Computed values

| Formula | Space group | Theory | Result | experimental value |
|---|---|---|---|---|
| orthorhombic GaRhY | Pnma | r²SCAN | maximum zone-center phonon frequency without the nonanalytic correction 202 1/cm; wavenumber of the softest optical phonon 61 1/cm; Y vibrational wavenumber (in phase with its own images) 139 1/cm | - |
| delafossite YCuO2 | R-3m | r²SCAN | maximum zone-center phonon frequency without the nonanalytic correction 677 1/cm; position of the strongest Raman peak between 120 and 400 cm⁻¹ 372 1/cm; Raman scattering efficiency of the strongest peak in the 120–400 cm⁻¹ range 82.9 10⁻⁹ per cm and steradian; fraction of the full spectrum's integrated Raman intensity due to the strongest line from 120 to 400 cm⁻¹ 72 %; total Raman scattering efficiency in the 120–400 cm⁻¹ range (excluding LO modes) 82.9 10⁻⁹ per cm and steradian | - |
| tetragonal In3PdBa | I4mm | r2SCAN+rVV10 | maximum zone-center phonon frequency without the nonanalytic correction 161 1/cm; wavenumber of the softest optical phonon 55 1/cm; Ba vibrational wavenumber (in phase with its own images) 82.6 1/cm | - |
| hexagonal Hf2YB6 | P6/mmm | r²SCAN | maximum zone-center phonon frequency without the nonanalytic correction 782 1/cm | - |
| icosahedral boron arsenide (B6As) | - | r2SCAN+rVV10 | maximum zone-center phonon frequency without the nonanalytic correction 1028 1/cm; position of the strongest Raman peak between 700 and 1400 cm⁻¹ 981 1/cm; Raman scattering efficiency of the strongest peak in the 700–1400 cm⁻¹ range 452.2 10⁻⁹ per cm and steradian; fraction of the full spectrum's integrated Raman intensity due to the strongest line from 700 to 1400 cm⁻¹ 26 %; total Raman scattering efficiency in the 700–1400 cm⁻¹ range (excluding LO modes) 1009.0 10⁻⁹ per cm and steradian | - |
| hexagonal Ba3BO3As | P63/mmc | r²SCAN | maximum zone-center phonon frequency without the nonanalytic correction 1200 1/cm; position of the strongest Raman peak between 120 and 400 cm⁻¹ 128 1/cm; Raman scattering efficiency of the strongest peak in the 120–400 cm⁻¹ range 353.8 10⁻⁹ per cm and steradian; fraction of the full spectrum's integrated Raman intensity due to the strongest line from 120 to 400 cm⁻¹ 79 %; total Raman scattering efficiency in the 120–400 cm⁻¹ range (excluding LO modes) 359.9 10⁻⁹ per cm and steradian | - |
| monoclinic FeCu2Na3O6 | C2/m | r2SCAN+U | maximum zone-center phonon frequency without the nonanalytic correction 559 1/cm; IR intensity ratio I_max/ΣI 40 %; integrated molar absorption coefficient of the strongest IR line 2537 km/mol per formula unit; summed intensity of all IR-active modes per unit volume 51.07 km/mol per Å³; strongest IR peak wavenumber 368 1/cm | - |
| monoclinic ZrSi2O6 | C2/c | r²SCAN | maximum zone-center phonon frequency without the nonanalytic correction 1109 1/cm; relative contribution of the most intense infrared peak in the range 770–1250 cm⁻¹ to the total intensity of the whole spectrum 20 %; maximum IR mode intensity (770–1250 cm⁻¹) 1843 km/mol per formula unit; integrated infrared intensity per unit volume over the 770–1250 cm⁻¹ region 48.64 km/mol per Å³ | - |
| SrCu2As2 | I4/mmm | r²SCAN | maximum zone-center phonon frequency without the nonanalytic correction 193 1/cm; wavenumber of the softest optical phonon -26 1/cm | - |
| orthorhombic PtScP | Pnma | r²SCAN | maximum zone-center phonon frequency without the nonanalytic correction 383 1/cm; wavenumber of the softest optical phonon 54 1/cm; root-mean-square vibrational frequency 223.4 1/cm | - |
| ScAu2Al | Fm-3m | r²SCAN | maximum zone-center phonon frequency without the nonanalytic correction 236 1/cm; wavenumber of the softest optical phonon 62 1/cm; Sc vibrational wavenumber (in phase with its own images) 206.1 1/cm | - |
| TiMoC2 | R-3m | r²SCAN | maximum zone-center phonon frequency without the nonanalytic correction 727 1/cm; wavenumber of the softest optical phonon 138 1/cm; root-mean-square vibrational frequency 426 1/cm | - |
| orthorhombic InCd2Sr | Amm2 | r²SCAN | maximum zone-center phonon frequency without the nonanalytic correction 142 1/cm; wavenumber of the softest optical phonon 47 1/cm; Sr vibrational wavenumber (in phase with its own images) 99.3 1/cm | - |
| murdochite-type MnNi6O8 | - | r2SCAN+U | maximum zone-center phonon frequency without the nonanalytic correction 598 1/cm; IR intensity ratio I_max/ΣI 51 %; integrated molar absorption coefficient of the strongest IR line 4280 km/mol per formula unit; summed intensity of all IR-active modes per unit volume 57.93 km/mol per Å³; strongest IR peak wavenumber 423 1/cm | - |
| cubic Li3SbO4 (lithium orthoantimonate) | I-43m | r²SCAN | maximum zone-center phonon frequency without the nonanalytic correction 768 1/cm; position of the strongest Raman peak between 700 and 1400 cm⁻¹ 768 1/cm; Raman scattering efficiency of the strongest peak in the 700–1400 cm⁻¹ range 236.8 10⁻⁹ per cm and steradian; fraction of the full spectrum's integrated Raman intensity due to the strongest line from 700 to 1400 cm⁻¹ 46 %; total Raman scattering efficiency in the 700–1400 cm⁻¹ range (excluding LO modes) 271.3 10⁻⁹ per cm and steradian | - |
| monoclinic NaCuSO4F | C2/c | r2SCAN+U | maximum zone-center phonon frequency without the nonanalytic correction 1186 1/cm; IR intensity ratio I_max/ΣI 24 %; integrated molar absorption coefficient of the strongest IR line 940 km/mol per formula unit; summed intensity of all IR-active modes per unit volume 41.52 km/mol per Å³ | - |
| cubic Cd2Nb2O7 (cadmium pyroniobate) | Fd-3m | r²SCAN | maximum zone-center phonon frequency without the nonanalytic correction 889 1/cm | - |
| fergusonite erbium niobate | - | r²SCAN | maximum zone-center phonon frequency without the nonanalytic correction 814 1/cm; position of the strongest Raman peak between 700 and 1400 cm⁻¹ 814 1/cm; Raman scattering efficiency of the strongest peak in the 700–1400 cm⁻¹ range 401.5 10⁻⁹ per cm and steradian; fraction of the full spectrum's integrated Raman intensity due to the strongest line from 700 to 1400 cm⁻¹ 31 %; total Raman scattering efficiency in the 700–1400 cm⁻¹ range (excluding LO modes) 417.6 10⁻⁹ per cm and steradian | - |
| orthorhombic Rh2CaSi | Pnma | r²SCAN | maximum zone-center phonon frequency without the nonanalytic correction 360 1/cm; wavenumber of the softest optical phonon 51 1/cm; Ca vibrational wavenumber (in phase with its own images) 205.5 1/cm | - |
| triclinic La2Sn2O7 (lanthanum stannate) | P-1 | r²SCAN | maximum zone-center phonon frequency without the nonanalytic correction 733 1/cm; Raman scattering efficiency of the strongest peak in the 120–400 cm⁻¹ range 48.1 10⁻⁹ per cm and steradian; fraction of the full spectrum's integrated Raman intensity due to the strongest line from 120 to 400 cm⁻¹ 4 %; total Raman scattering efficiency in the 120–400 cm⁻¹ range (excluding LO modes) 463.4 10⁻⁹ per cm and steradian | - |
| orthorhombic P4ON6 | Pnnm | r²SCAN | maximum zone-center phonon frequency without the nonanalytic correction 1440 1/cm; Raman scattering efficiency of the strongest peak in the 700–1400 cm⁻¹ range 9.8 10⁻⁹ per cm and steradian; fraction of the full spectrum's integrated Raman intensity due to the strongest line from 700 to 1400 cm⁻¹ 4 %; total Raman scattering efficiency in the 700–1400 cm⁻¹ range (excluding LO modes) 42.9 10⁻⁹ per cm and steradian | - |
| rhombohedral Zn2SrLi2Ge2 | R-3m | r²SCAN | maximum zone-center phonon frequency without the nonanalytic correction 350 1/cm; wavenumber of the softest optical phonon 69 1/cm; Sr vibrational wavenumber (in phase with its own images) 99.4 1/cm | - |
| rhombohedral ScHo3O6 | R-3 | r²SCAN | maximum zone-center phonon frequency without the nonanalytic correction 646 1/cm; Raman scattering efficiency of the strongest peak in the 120–400 cm⁻¹ range 52.9 10⁻⁹ per cm and steradian; fraction of the full spectrum's integrated Raman intensity due to the strongest line from 120 to 400 cm⁻¹ 20 %; total Raman scattering efficiency in the 120–400 cm⁻¹ range (excluding LO modes) 187.3 10⁻⁹ per cm and steradian | - |
| monoclinic K2PaF7 (potassium heptafluoroprotactinate(V)) | C2/c | r2SCAN+rVV10 | maximum zone-center phonon frequency without the nonanalytic correction 548 1/cm; Raman scattering efficiency of the strongest peak in the 120–400 cm⁻¹ range 10.6 10⁻⁹ per cm and steradian; fraction of the full spectrum's integrated Raman intensity due to the strongest line from 120 to 400 cm⁻¹ 6 %; total Raman scattering efficiency in the 120–400 cm⁻¹ range (excluding LO modes) 77.2 10⁻⁹ per cm and steradian | - |
| monoclinic Ni2TeO3Cl2 | P21/m | r2SCAN+U | maximum zone-center phonon frequency without the nonanalytic correction 793 1/cm; IR intensity ratio I_max/ΣI 23 %; integrated molar absorption coefficient of the strongest IR line 815 km/mol per formula unit; summed intensity of all IR-active modes per unit volume 27.12 km/mol per Å³ | - |
| inverse spinel nickel ferrite | Imma | r2SCAN+U | maximum zone-center phonon frequency without the nonanalytic correction 701 1/cm; IR intensity ratio I_max/ΣI 17 %; integrated molar absorption coefficient of the strongest IR line 920 km/mol per formula unit; summed intensity of all IR-active modes per unit volume 75.67 km/mol per Å³; strongest IR peak wavenumber 543 1/cm | NiFe2O4 (inverse spinel, Fd-3m): highest zone-centre phonon = 704 cm⁻¹ (single crystal, 300 K, polarized Raman spectroscopy) |
| beta-tantalum oxynitride | - | r2SCAN+rVV10 | maximum zone-center phonon frequency without the nonanalytic correction 852 1/cm; Raman scattering efficiency of the strongest peak in the 120–400 cm⁻¹ range 662.7 10⁻⁹ per cm and steradian; fraction of the full spectrum's integrated Raman intensity due to the strongest line from 120 to 400 cm⁻¹ 16 %; total Raman scattering efficiency in the 120–400 cm⁻¹ range (excluding LO modes) 1748.6 10⁻⁹ per cm and steradian | highest zone-centre phonon = 835 cm⁻¹ (powder, Raman at ambient conditions) |
| Tm2Mn2O7 | Fd-3m | r²SCAN | maximum zone-center phonon frequency without the nonanalytic correction 737 1/cm | highest zone-centre phonon = 597 cm⁻¹ (powder, Raman) |
| V2AlB6 | P6/mmm | r²SCAN | maximum zone-center phonon frequency without the nonanalytic correction 964 1/cm; wavenumber of the softest optical phonon 279 1/cm; root-mean-square vibrational frequency 594 1/cm | - |
| orthorhombic NiTmSi2 | Cmcm | r²SCAN | maximum zone-center phonon frequency without the nonanalytic correction 441 1/cm; wavenumber of the softest optical phonon 93 1/cm; root-mean-square vibrational frequency 250.3 1/cm | - |
| monoclinic CrZnF5 | C2/c | r2SCAN+U | maximum zone-center phonon frequency without the nonanalytic correction 644 1/cm; IR intensity ratio I_max/ΣI 30 %; integrated molar absorption coefficient of the strongest IR line 675 km/mol per formula unit; summed intensity of all IR-active modes per unit volume 26.50 km/mol per Å³; strongest IR peak wavenumber 585 1/cm | - |
| tetragonal InCa | I4/mmm | r2SCAN+rVV10 | maximum zone-center phonon frequency without the nonanalytic correction 205 1/cm | - |